1. FeNbF6 [Fm-3m]: rVV10 net moment 0.38 μB per atom
2. C18H10Cl2O2S2 [P-1], at 1 GPa: r2SCAN+D3(BJ) volume 10.3 Å³ per atom [lab value: C18H10Cl2O2S2 (P-1) at ambient pressure: volume = 11.20 Å³/atom (130 K, diffraction)]
3. Mg3ZnN2O [P4/mmm]: HSE06 hybrid DFT (remark: without LO-TO splitting) top optical phonon 752 cm⁻¹
4. Fr2SnH6 [P-3m1]: GGA-PBEsol volume 17.8 Å³ per atom